Within r2SCAN, PbCdKCsO4 [P2/m, #10] is found to have an elastic Debye temperature of 285.0 K. Within r2SCAN, the indium antimonide In3Sb2 [P-3m1, #164] is found to have a lattice constant a of 4.916 Å, a lattice constant c of 7.431 Å, a density of 6.278 g/cm³, a mean distance to the nearest neighbour of 3.054 Å and a shortest distance between two atoms of 2.988 Å. Within PBEsol, a strontium dopant on a rubidium site in vacancy-ordered double perovskite rubidium hexachlorostannate (on 1 of 8 sublattice sites) (remark: doubtful: the moment doesn't fit the electron count, so bands are partly filled on this k-mesh) is found to have a calculated widest gap near the Fermi level of 2.232 eV and a calculated gap between filled and empty levels of 0.000 eV. In the lab, undoped Rb2SnCl6 (Fm-3m) shows an optical gap of 4.42 eV (powder, diffuse reflectance). Within GAM, K2TeBr4I2 [C2/m, #12] is found to have a mean electron effective mass of 0.67 m_e.